Simulation summary

crystal  symmetry  system  measured  method  remark  result
tetragonal ordered AlP0.25Sb0.75  P-4m2, tetragonal  -  -  PET-MAD-S 1.6 (machine-learned potential)  -  min. optical phonon freq. at Γ (imag. as negative) 61.99 cm^-1
CdHgZn3Te5  Cc  -  -  Stillinger-Weber (force field)  -  aggregate shear-wave velocity VS 1.732 km s⁻¹; ΘD (elastic) 185.2 K
cubic KMo2S6  Fd-3m, cubic  -  -  MACE-MPA-0 (machine-learned potential)  -  mean atomic volume 25.3 Å^3/atom
chalcopyrite CuInSe2  I-42d  +0.75% biaxial strain in the (001) plane  unstrained CuInSe2 (I-42d): volume = 24.24 Å³/atom (diffraction)  r2SCAN  -  mean atomic volume 24.7 Å^3/atom
cubic HgS2  Pa-3, cubic  -  -  PBEsol  without LO-TO splitting  highest-frequency Γ mode without LO–TO splitting 470 cm^-1
cubic KCu3MnS4  P-43m, cubic  -  -  HSEsol  -  largest atomic spin magnetic moment 3.346 μ_B
monoclinic ordered Cd0.5Hg0.5I2  C2/m, monoclinic  -  -  PBE+D3(BJ)  -  bulk modulus B0 18 GPa
Ta2NbN3  P3  -0.8% uniaxial strain along [11-20]  -  PBEsol  -  strain energy per atom 1.055 meV per atom; applied uniaxial stress (σ > 0 for tension) -3.503 GPa